Simulation summary

crystal  space group  system  lab value  functional  remark  result
Te6O11Br2  #63  +1.5% shear strain between [001] and [010]  -  r²SCAN  -  mean distance to the nearest neighbour 2.033 Å; shortest distance from O to its first shell of neighbours 1.900 Å; longest distance from O to its first shell of neighbours 2.051 Å
Heusler MnPd2Sb  Fm-3m  -  -  GGA-PBE  -  theoretical band gap 0.00 eV
Mo2Nb2S7Se  #156  -  -  PBE+D3(BJ)  -  formation energy -1.04 eV/atom
BaSrZr2O6  Cmcm  -1.6% biaxial strain in the (001) plane  -  r²SCAN  -  longest distance from O to its first shell of neighbours 2.123 Å; strain normal to the (001) plane 1.230 %
Sc3YGaN5  Cm  -  -  PET-OMat-S (machine-learned potential)  -  volume 12.0 Å³/atom
1T-SnSe2  P-3m1  +3% biaxial strain in the (0001) plane, other dimensions held  unstrained SnSe2 (CdI2 type (C6), P-3m1): smallest direct gap = 1.62 eV (direct transition, optical absorption)  LDA  doubtful: the gap is so narrow that the bands may be crossed or inverted  theoretical smallest direct gap 0.103 eV
Ti3Nb2Cr3N8  #6  -  -  r²SCAN  -  net magnetic moment 0.40 μB/atom
PbBi  #187  -  -  GGA-PBE  -  density 10.84 g/cm³; mean distance to the nearest neighbour 3.490 Å; lattice constant a 3.490 Å; lattice constant c 6.046 Å; shortest distance from Pb to another atom 3.490 Å
ZnScAlO4  Imma  -  -  GGA-PBEsol  -  shear modulus (Hill average) 85.85 GPa; Young's modulus (Hill average) 221.3 GPa; Poisson's ratio (Hill average) 0.289; longitudinal speed of sound in a polycrystal 8.010 km/s; transverse speed of sound in a polycrystal 4.364 km/s
Ga2Al2PAs3  #8  +1% uniaxial strain along [100]  -  GFN1-xTB (tight binding)  -  energy relative to the unstrained cell 0.680 meV/atom; uniaxial stress, positive in tension 0.959 GPa
Pt6TaGeSi  #174  -  -  LDA  -  density of states within about 0.2 eV of the Fermi level 0.339 states/eV per atom
PbO  #131  -  PbO (P4/nmm): volume = 19.83 Å³/atom (295 K, diffraction)  r²SCAN  -  volume 19.7 Å³/atom
Rb2PdC2  #164  on the lattice of K2PdC2  -  r²SCAN  -  mean electron effective mass 0.46 m_e
PdNiSi2  #26  -2.4% uniaxial strain along [100]  -  GGA-PBEsol  -  volume 13.1 Å³/atom
Cd5MnS5Se  #156  at 0.5 GPa  -  MACE-MPA-0 (machine-learned potential)  -  volume 26.0 Å³/atom
trigonal Se  P3121  -  C33 = 74.1 GPa, C44 = 14.8 GPa (trigonal, single crystal, 298 K), Poisson's ratio = 0.27 (from measured elastic constants, ultrasonic)  optB88-vdW  doubtful: it relaxed to a cell whose proportions differ from the given one's by over 8%  elastic constant C33 86.15 GPa; elastic constant C44 28.38 GPa; Poisson's ratio (Hill average) 0.246
Ag3Al5  #123  +2% biaxial strain in the (001) plane  -  r²SCAN  -  volume 17.0 Å³/atom
SrZrO2Br2  #99  -  -  PBE0@PBE  -  theoretical band gap 4.72 eV
Al2Te3  -  two-dimensional crystal  -  GGA-PBEsol  -  mean distance to the nearest neighbour 2.738 Å; height between the outermost atoms 6.585 Å; lattice constant a 3.952 Å; mean distance from the Al site to its 6 nearest neighbours 2.820 Å
WTi2VO8  Cmm2  -  -  r²SCAN  -  net magnetic moment 0.25 μB/atom
4H-Ge  P63/mmc  +1.2% biaxial strain in the (0001) plane  -  Tersoff (force field)  -  lowest optical phonon at the zone centre (negative if imaginary) 73.63 cm⁻¹
Mn3FeGe4  #146  at 4 GPa  -  GGA-PBE  -  lattice constant a 6.651 Å; lattice constant c 8.109 Å; density 8.196 g/cm³; mean distance to the nearest neighbour 2.391 Å
Pt3Ag  Pm-3m  on the lattice of Pt3Zn  -  PBE+rVV10L  doubtful  density of states within about 0.2 eV of the Fermi level 0.883 states/eV per atom
Fe7Pt  Im-3m  -  -  LDA  doubtful  density of states within about 0.2 eV of the Fermi level 1.097 states/eV per atom; spin polarisation near the Fermi level 5.91 %
Mg2Ni  #140  -  -  vdW-DF-C09  doubtful: it includes the strain energy of another functional's geometry  energy relative to the P6222 structure 6.07 meV/atom
Co2AgCu2  #12  -1% uniaxial strain along [001]  -  GGA-PBEsol  -  theoretical band gap 0.00 eV
ScAlO3  #161  -  -  LDA  -  theoretical band gap 4.69 eV
tetragonal PbTiO3  P4mm  -  volume = 12.66 Å³/atom (90 K, diffraction)  PBE+U  doubtful: it relaxed to a cell whose proportions differ from the given one's by over 8%  volume 14.2 Å³/atom
Ga3Al3N5P  #8  +3% biaxial strain in the (001) plane, other dimensions held  -  GGA-PBEsol  -  energy relative to the unstrained cell 23.87 meV/atom; mean in-plane stress, positive in tension 9.881 GPa
Hg3SeTe2  #119  -  -  GGA-PBEsol  doubtful  elastic constant C44 19.51 GPa; Poisson's ratio (Hill average) 0.366; longitudinal speed of sound in a polycrystal 2.801 km/s; transverse speed of sound in a polycrystal 1.289 km/s; elastic Debye temperature 135.4 K
rock-salt InP  -  -  InP (F-43m): volume = 25.27 Å³/atom (diffraction)  GFN1-xTB (tight binding)  -  volume 20.1 Å³/atom
CuZnS2  C2/m  -  -  PET-OMat-S (machine-learned potential)  -  lowest optical phonon at the zone centre (negative if imaginary) -39.53 cm⁻¹